{"compound": "wurtzite BP(101̄0)", "space_group": "P6₃mc, no. 186", "system": "5.5 Å film", "method": "DFT (PBEsol)", "ionization potential (IP) [eV]": 5.44}
{"compound": "Al₂As₅Ga₂In(010)", "space_group": "Cm, no. 8", "system": "4.1 Å film", "method": "HSE06 hybrid DFT", "ionization potential (IP) [eV]": 5.83}
{"compound": "2H-AlP(112̄0)", "system": "15.5 Å film", "method": "HSE06 hybrid DFT", "ionization potential (IP) [eV]": 6.18}
{"compound": "GeO₄Sn(100)", "space_group": "P4̄2₁m, no. 113", "system": "9.2 Å film", "method": "DFT (PBEsol)", "ionization potential (IP) [eV]": 7.98}
{"compound": "tetragonal O₃W(100)", "space_group": "P4/ncc, no. 130", "system": "7.9 Å film", "method": "DFT (PBEsol)", "ionization potential (IP) [eV]": 8.56}
{"compound": "t-HfO₂(100)", "system": "5.3 Å film", "method": "r2SCAN meta-GGA", "ionization potential (IP) [eV]": 4.92}
{"compound": "As₃Ga₂In₂Sb(112̄0)", "space_group": "R3m, no. 160", "system": "6.4 Å film", "method": "DFT (PBEsol)", "ionization potential (IP) [eV]": 4.88}
{"compound": "Cl₂Li₅N(112̄0)", "space_group": "R3̄m, no. 166", "system": "5.4 Å film", "method": "r2SCAN meta-GGA", "ionization potential (IP) [eV]": 3.22}
{"compound": "O₄TiZr(100)", "space_group": "Pmn2₁, no. 31", "system": "7.8 Å film", "method": "DFT (PBEsol)", "ionization potential (IP) [eV]": 7.37}
{"compound": "F₂Mg", "system": "thin film exposing the (100) face, about 9 Å thick", "method": "DFT (PBE)", "ionization potential (IP) [eV]": 9.51}
{"compound": "Al4PAs2Sb", "space_group": "R3m", "system": "(11-20) surface, 4.1 Å film", "method": "HSEsol", "ionization potential (IP) [eV]": 6.08}
{"compound": "AlGaN₂(112̄0)", "space_group": "R3m, no. 160", "system": "4.7 Å film", "method": "rSCAN", "ionization potential (IP) [eV]": 5.63}
{"compound": "wurtzite AlN(101̄0)", "system": "10.8 Å film", "method": "PBEsol+D3(BJ)", "ionization potential (IP) [eV]": 5.73, "experiment": "AlN (P63mc): ionisation energy = 9.5 eV (air-exposed epitaxial film, unchanged after sputter and anneal, synchrotron ARUPS)"}
{"compound": "AsNb₂P(010)", "space_group": "Imm2, no. 44", "system": "3.4 Å film", "method": "WC+SOC", "ionization potential (IP) [eV]": 4.92}
{"compound": "Br₂Cs₂I₄Sn(110)", "space_group": "Imm2, no. 44", "system": "20.6 Å film", "method": "HSE06@PBE", "ionization potential (IP) [eV]": 6.42}
{"compound": "HfTiO4", "space_group": "I41/amd", "system": "(110) surface, 7.2 Å film", "method": "DFT (PBE)", "ionization potential (IP) [eV]": 7.51}
{"compound": "2H delafossite CuInO₂(112̄0)", "system": "6.6 Å film", "method": "DFT (PBEsol)", "ionization potential (IP) [eV]": 4.77}
{"compound": "GaAlNP", "space_group": "P3m1", "system": "(11-20) surface, 5.2 Å film", "method": "HSEsol", "ionization potential (IP) [eV]": 5.90}
{"compound": "Al₂AsP(112̄0)", "space_group": "R3m, no. 160", "system": "5.9 Å film", "method": "DFT-LDA", "ionization potential (IP) [eV]": 5.62}
{"compound": "GeSeSnTe", "space_group": "Pmc2₁, no. 26", "system": "atomically thin sheet, 1 layer", "method": "r2SCAN meta-GGA", "remark": "doubtful", "ionization potential (IP) [eV]": 4.24}
{"compound": "chalcopyrite CdGeAs2", "space_group": "I-42d", "system": "(110) surface, 6.4 Å film", "method": "r2SCAN meta-GGA", "ionization potential (IP) [eV]": 5.35}
{"compound": "In₈S₃Se₅", "space_group": "Cm, no. 8", "system": "atomically thin sheet, 2 layers", "method": "PBE+D3(BJ)", "remark": "doubtful", "ionization potential (IP) [eV]": 5.74}
{"compound": "orthorhombic GeS", "space_group": "Pnma", "system": "sheet, 2 layers", "method": "rSCAN", "ionization potential (IP) [eV]": 5.17, "experiment": "GeS (orthorhombic (GeS-type, Pnma)): ionisation energy = 5.7 eV (photoemission)"}
{"compound": "N₃Sc₂Y(010)", "space_group": "Immm, no. 71", "system": "7.0 Å film", "method": "HSE06 hybrid DFT", "ionization potential (IP) [eV]": 3.92}
{"compound": "As₂MgSn(112̄0)", "space_group": "R3m, no. 160", "system": "6.4 Å film", "method": "r2SCAN meta-GGA", "ionization potential (IP) [eV]": 5.21}
{"compound": "GaTe", "system": "atomically thin sheet, under +2.4% of biaxial strain in its plane", "method": "DFT (PBE)", "ionization potential (IP) [eV]": 5.25}
{"compound": "zinc-blende GeSi(110)", "system": "4.0 Å film, hydrogen-capped", "method": "HSE06@PBE", "ionization potential (IP) [eV]": 5.42}
{"compound": "low quartz (O₂Si)", "system": "(0001) surface, 9.1 Å film", "method": "DFT (PBE)", "ionization potential (IP) [eV]": 8.48, "experiment": "O2Si (amorphous): ionisation energy = 9.4 eV"}
{"compound": "Rb2KScH6", "space_group": "Fm-3m", "system": "(110) surface, 9.7 Å film", "method": "DFT (PBE)", "ionization potential (IP) [eV]": 4.70}
{"compound": "AlNbO₄(010)", "space_group": "Pbcn, no. 60", "system": "11.3 Å film", "method": "HSE06 hybrid DFT", "ionization potential (IP) [eV]": 7.91}
{"compound": "KLiNb₂Se₄(112̄0)", "space_group": "P3̄m1, no. 164", "system": "7.0 Å film", "method": "DFT (PBE)", "ionization potential (IP) [eV]": 3.13}
{"compound": "Ge2STe", "space_group": "Cm", "system": "(010) surface, 12.1 Å film", "method": "HSE06 hybrid DFT", "ionization potential (IP) [eV]": 5.31}